Q: What does HSE06 give for monoclinic lanthanum nickel manganite?
A: The HSE06 band gap is 2.69 eV.
In experiments on it, the band gap is 1.4 eV.

Q: What does HSE06 give for K6Ni5Mn6O23 (P1)?
A: The HSE06 band gap is 2.36 eV.

Task: estimate the HSE06 result for monoclinic thallium gallium diselenide (C2/c, No. 15).
Answer: HSE06 band gap 1.99 eV
Measurements on it find a band gap of 1.93 eV.

Q: What does HSE06 give for OsTlO<sub>4</sub> (I4<sub>1</sub>/a, No. 88)?
A: The HSE06 band gap is 1.11 eV.

Q: What does HSE06 give for lithium nickelate (P2<sub>1</sub>/c, No. 14)?
A: The HSE06 band gap is 2.17 eV.
In the lab, LiNiO2 (R-3m) shows a band gap of 0.4 eV (powder).

Q: What does HSE06 give for Mn<sub>2</sub>CuF<sub>6</sub> (P-1, No. 2)?
A: The HSE06 band gap is 3.12 eV.

Task: estimate the HSE06 result for Mn2VWO6 (P1).
Answer: HSE06 band gap 1.18 eV

Q: What does HSE06 give for Fe<sub>3</sub>O<sub>2</sub>F<sub>5</sub> (C2, No. 5)?
A: The HSE06 band gap is 3.92 eV.

Task: estimate the HSE06 result for manganese(II) orthosilicate (I-42d, No. 122).
Answer: HSE06 band gap 4.02 eV

Q: What does HSE06 give for AlMn<sub>2</sub>Li (F-43m, No. 216)?
A: The HSE06 band gap is 0.00 eV.

Task: estimate the HSE06 result for SnBiNaS<sub>4</sub> (P4<sub>1</sub>22, No. 91).
Answer: HSE06 band gap 2.08 eV

Task: estimate the HSE06 result for MnCsF<sub>6</sub> (Pa-3, No. 205).
Answer: HSE06 band gap 2.29 eV

Q: What does HSE06 give for AgCs<sub>2</sub>As<sub>2</sub>O<sub>7</sub> (Imm2, No. 44)?
A: The HSE06 band gap is 2.26 eV.

Q: What does HSE06 give for TaBS (R3m, No. 160)?
A: The HSE06 band gap is 0.00 eV.

Q: What does HSE06 give for TiNi<sub>4</sub>Li<sub>2</sub>O<sub>8</sub> (P-1, No. 2)?
A: The HSE06 band gap is 1.61 eV.

Q: What does HSE06 give for RuMnLiBr<sub>6</sub> (P312, No. 149)?
A: The HSE06 band gap is 1.66 eV.

Task: estimate the HSE06 result for OsMnSr<sub>2</sub>O<sub>6</sub> (P4/m, No. 83).
Answer: HSE06 band gap 0.00 eV

Q: What does HSE06 give for MnCoSe<sub>2</sub> (Pmc2<sub>1</sub>, No. 26)?
A: The HSE06 band gap is 1.97 eV.

Task: estimate the HSE06 result for Fe<sub>3</sub>Ca<sub>5</sub>O<sub>8</sub> (F222, No. 22).
Answer: HSE06 band gap 3.06 eV

Q: What does HSE06 give for FeGeOsO<sub>6</sub> (P312, No. 149)?
A: The HSE06 band gap is 1.80 eV.

Task: estimate the HSE06 result for Ni<sub>2</sub>CdO<sub>3</sub> (P-3m1, No. 164).
Answer: HSE06 band gap 2.01 eV

Task: estimate the HSE06 result for FeNiBa<sub>2</sub>O<sub>6</sub> (R-3m, No. 166).
Answer: HSE06 band gap 1.91 eV

Q: What does HSE06 give for Mn<sub>3</sub>Na<sub>5</sub>F<sub>12</sub> (P-1, No. 2)?
A: The HSE06 band gap is 2.09 eV.

Q: What does HSE06 give for Na2MnIrO6 (R3)?
A: The HSE06 band gap is 1.72 eV.